First-principles data

Experiment gives CdSe (P63mc) a longitudinal speed of sound of 3.86 km/s (300 K), a transverse speed of sound of 1.622 km/s (polycrystal, 295 K, ultrasonic pulse-echo) and a Debye temperature of 181 K. We ran r2SCAN on zinc-blende CdSe in F-43m and found that its aggregate compressional wave velocity VP is 3.633 km/s, its vt (polycrystal) is 1.668 km/s and its Debye temperature (elastic) is 182.3 K.